Computed values

We ran DFT (PBEsol) on HfRuSe₄ (P4/mmm) and found that its volume per atom is 20.1 Å3/atom.
When ordered Sn₀.₈₇₅Ge₀.₁₂₅ (P-43m) is calculated with r2SCAN meta-GGA, the volume per atom is 33.7 Å3/atom.
When β-HGaO2 (Pmn21) is calculated with DFT (PBEsol), the volume per atom is 7.8 Å3/atom. Experimentally, HGaO2 (Pnma) has a volume of 8.21 Å³/atom (303 K, diffraction).
When LaB₆ (Pm-3m) is calculated with DFT-LDA, the volume per atom is 9.9 Å3/atom. In experiments on LaB6 (Pm-3m), the volume is 10.26 Å³/atom (diffraction).
We ran PET-OMAD-S (machine-learned potential) on Hf₂ZrNbN₄ (Cmmm) (ε_[001] = -4.5%, uniaxial) and found that its volume per atom is 11.0 Å3/atom.
When antifluorite Rb2S (Fm-3m) is calculated with optB88-vdW, the volume per atom is 38.6 Å3/atom. Experiment gives it a volume of 37.31 Å³/atom (diffraction).
We ran PET-OMAD-S (machine-learned potential) on B₃NP₂ (Imm2) (+2% equibiaxial strain in (100)) and found that its volume per atom is 9.8 Å3/atom.
We ran revPBE on RbOH (Cmcm) and found that its volume per atom is 21.0 Å3/atom.
We ran PET-OMat-S (machine-learned potential) on Li4PCl (R-3m) (-4.5% biaxial strain in the (0001) plane) and found that its volume per atom is 16.9 Å3/atom.
When Cu₂Se (F-43m) is calculated with PET-MAD-S 1.6 (machine-learned potential), the volume per atom is 15.8 Å3/atom. Experimentally, it has a volume of 16.60 Å³/atom (diffraction).
We ran PET-MAD-S 1.6 (machine-learned potential) on ordered Sn₀.₅Ge₀.₂₅Si₀.₂₅O₂ (P2/m) (+2.25% equibiaxial strain in (001)) and found that its volume per atom is 10.5 Å3/atom.
When CaVS3 (P4mm) (spins alternating (001) planes) is calculated with DFT (PBE), the volume per atom is 22.6 Å3/atom.